Simulation summary

Ti3ZnC in Pm-3m by r²SCAN -> interband part of Im ε(ω) at a photon energy of 0.5 eV 0.86, interband part of Im ε(ω) at a photon energy of 0.75 eV 4.9, interband part of Im ε(ω) at a photon energy of 1 eV 12, interband part of Im ε(ω) at a photon energy of 1.25 eV 23, interband part of Im ε(ω) at a photon energy of 1.5 eV 19, interband part of Im ε(ω) at a photon energy of 2 eV 24
RbK3ZnSb2 in P63/mmc by r2SCAN+rVV10 -> me* (DOS) 0.23 m₀, Nc at 300 K 2.8e+18 per cm³, energy offset of the second conduction band from the first 0.56 eV, hole eff. mass 2.2 m₀, DOS effective mass m*_DOS (holes) 10 m₀, effective valence band density of states (300 K) 8.1e+20 per cm³
Co₂Hf₄Zn₅ in P2/m by r²SCAN -> V/N 17 A^3/atom
CrNi₂O₂₄P₆Ti₃ in R3 by r2SCAN+U -> elastic stiffness constant C11 256 GPa, elastic stiffness constant C12 117 GPa, elastic stiffness constant C13 92.9 GPa, elastic stiffness constant C33 206 GPa, elastic stiffness constant C44 60.6 GPa, elastic stiffness constant C14 -3.5 GPa
Al₃Cu₂Hf₃Pd in P6̄2m by r²SCAN -> Re(ε) at 633 nm 2.6, imaginary part of the relative permittivity at 633 nm 20
Cu₆Ga₆Sc in Immm by r²SCAN -> average Sc Bader charge 1.53 e, average Cu Bader charge -0.25 e, average Ga Bader charge -0.01 e
Br₇Rb₃V in Cm by r2SCAN+U+rVV10 -> effective valence band density of states (300 K) 1.2e+20 per cm³, energy separation to the next valence band of the same spin 0.00 eV, magnitude of the VBM offset between spin channels 0.07 eV
CuMg₂Zn₂ in Cmc2₁ by r²SCAN -> E_f -0.1 eV atom⁻¹
La8SiAs3Te4 in R-3m by r2SCAN+rVV10 -> interband part of Im ε(ω) at a photon energy of 0.5 eV 1.7, interband part of Im ε(ω) at a photon energy of 0.75 eV 2.8, interband part of Im ε(ω) at a photon energy of 1 eV 1.9, interband part of Im ε(ω) at a photon energy of 1.25 eV 1.8, interband part of Im ε(ω) at a photon energy of 1.5 eV 4.3, interband part of Im ε(ω) at a photon energy of 2 eV 3.4
Rh8Pt in I4/mmm by r²SCAN -> plasma frequency 8.43 eV, square root of the mean-square Fermi velocity 5.41 ×10⁵ m/s, ρ0 × λ 4.00 ×10⁻¹⁶ Ω m², lowest Drude plasma frequency 8.40 eV, maximum plasma frequency 8.50 eV, ρ0λ along the best axis 3.89 ×10⁻¹⁶ Ω m²
C₁₅H₉NO₄S in P1̄ by r2SCAN+rVV10 -> energy separation between the two highest valence bands 0.15 eV
Cu₄RuZr₅ in P4/mmm by r²SCAN -> average Zr Bader charge 1.32 e, average Ru Bader charge -1.64 e, average Cu Bader charge -1.24 e
Ba4Pb2Zn4B14O31 in P1 by r²SCAN -> elastic stiffness constant C45 2.0 GPa, elastic stiffness constant C46 4.1 GPa, elastic stiffness constant C56 -3.5 GPa
GeNa₂O₆Po in P3̄1c by r²SCAN -> calculated direct band gap 1.98 eV, calculated band gap with SOC 1.94 eV
K3Ir(CN)6 in Pbcn by r²SCAN -> V/N 19 A^3/atom [experimental value: volume = 18.91 Å³/atom (296 K, diffraction)]
CsLiPuCl5 in C2/c by r2SCAN+rVV10 -> effective valence band density of states (300 K) 1.3e+21 per cm³, energy separation to the next valence band of the same spin 0.00 eV, magnitude of the VBM offset between spin channels 2.53 eV
Al₄GaRhSc in P4/mmm by r²SCAN -> main component Vzz of the EFG tensor at Sc -1.25 ×10²¹ V/m², Sc-site field-gradient asymmetry parameter 0.00, magnitude of the Sc quadrupole coupling constant 6.64 MHz, highest pure quadrupole resonance frequency of scandium 1.42 MHz, main component Vzz of the EFG tensor at Rh 0.81 ×10²¹ V/m², Rh-site field-gradient asymmetry parameter 0.00
AgAuS₄Ta₂ in P3̄m1 by r²SCAN -> CIE L* 70, a* -6, CIE b* 17, C* value in CIELAB color space 18
AuCo₄Zr in F4̄3m by r²SCAN -> nearest-neighbour Co–Co distance 2.41 Å, minimum cobalt–gold bond distance d_min 2.84 Å, minimum zirconium–cobalt bond distance d_min 2.84 Å
MnNiZn₂ in Fm3̄m by r²SCAN -> CIE L* 73, a* 7, CIE b* 2, C* value in CIELAB color space 8
Ga₂HfSc₂ in P4/mbm by r²SCAN -> elastic stiffness constant C11 177 GPa, elastic stiffness constant C12 50.1 GPa, elastic stiffness constant C13 74.4 GPa, elastic stiffness constant C33 109 GPa, elastic stiffness constant C44 77.9 GPa, elastic stiffness constant C66 63.0 GPa
MgNiO₆Y₂ in R3̄ by r2SCAN+U -> pressure coefficient of the band gap dE_g/dP 13.9 meV/GPa, calculated change in band gap per unit volumetric strain -2.26 eV, calculated direct band gap deformation potential ∂Eg,dir/∂ln V -2.79 eV, bulk modulus 162 GPa
C₁₂H₂₀Cl₈N₂Ni₃O₂ in P1̄ by r2SCAN+rVV10 -> minimum hydrogen–oxygen bond distance d_min 0.97 Å, minimum nitrogen–hydrogen bond distance d_min 1.03 Å, minimum hydrogen–carbon bond distance d_min 1.08 Å, nearest-neighbour C–C distance 1.38 Å, minimum nickel–oxygen bond distance d_min 2.05 Å, minimum hydrogen–chlorine bond distance d_min 2.18 Å
Mg₂MoO₆Ta in P2₁/m by r2SCAN+U -> V/N 11 A^3/atom
BrCl₅In₃ in Cmmm by r2SCAN+rVV10 -> E_f -1.2 eV atom⁻¹
Hf₂Si₂Ta in P4/mbm by r²SCAN -> CIE L* 74, a* 1, CIE b* 3, C* value in CIELAB color space 3
Al₂GaV₅ in I4/mmm by r²SCAN (remark: With all its spins parallel, the crystal lies 9.9 meV per spin above this order in r2SCAN, which is far less than in the model. So its spins don't follow the model, and none of these values can be relied on) -> Weiss temperature θW -335 K
Cu₂Ge₂La in I4/mmm by r²SCAN -> main component Vzz of the EFG tensor at La 2.51 ×10²¹ V/m², La-site field-gradient asymmetry parameter 0.00, magnitude of the La quadrupole coupling constant 12.5 MHz, highest pure quadrupole resonance frequency of lanthanum 2.68 MHz, main component Vzz of the EFG tensor at Cu -1.13 ×10²¹ V/m², Cu-site field-gradient asymmetry parameter 0.00
CrCuS₃Sr in Cmcm by r²SCAN -> E_f -1.3 eV atom⁻¹
Mn2Pd6Cu in P42/mnm by r²SCAN -> V/N 14 A^3/atom
Sc6Ni2Pd in Immm by r²SCAN -> nearest-neighbour Ni–Ni distance 2.22 Å, minimum scandium–nickel bond distance d_min 2.53 Å, minimum scandium–palladium bond distance d_min 2.79 Å
Ba₆IrN in C2/m by r2SCAN+rVV10 -> average Ba Bader charge 0.64 e, average Ir Bader charge -2.02 e, average N Bader charge -1.83 e